DFT results

BaIn$_{2}$As$_{2}$ (space group P2/m) by r2SCAN+rVV10 -> B$_{0}$ 46 GPa
V7P4 (space group C2/m) by DFT (r2SCAN) -> B$_{0}$ 212 GPa
Zr$_{4}$Co$_{2}$Zn$_{5}$ (space group P2/m) by DFT (r2SCAN) -> B$_{0}$ 105 GPa
Mg$_{2}$NbPt$_{9}$ (space group P4/mmm) by DFT (r2SCAN) -> B$_{0}$ 224 GPa
VPd3Cu2 (space group P4/mmm) by DFT (r2SCAN) -> B$_{0}$ 170 GPa
PdGaAl$_{2}$ (space group P2$_{1}$/m) by DFT (r2SCAN) -> B$_{0}$ 99 GPa
Y$_{5}$Sc$_{3}$Se$_{8}$ (space group R-3m) by DFT (r2SCAN) -> B$_{0}$ 85 GPa
C$_{15}$H$_{11}$NS (space group Cmc2$_{1}$) by r2SCAN+rVV10 -> B$_{0}$ 12 GPa
BaAu$_{3}$Sn$_{4}$ (space group P4/mmm) by DFT (r2SCAN) -> B$_{0}$ 69 GPa
Hf$_{3}$FeRu$_{2}$ (space group P4/mmm) by DFT (r2SCAN) -> B$_{0}$ 192 GPa
Y$_{3}$CuZn (space group Cmcm) by DFT (r2SCAN) -> B$_{0}$ 60 GPa
alpha-Sr$_{2}$VO$_{4}$ by r2SCAN+U -> B$_{0}$ 129 GPa [lab value: bulk modulus = 135 GPa (powder, Vinet fit)]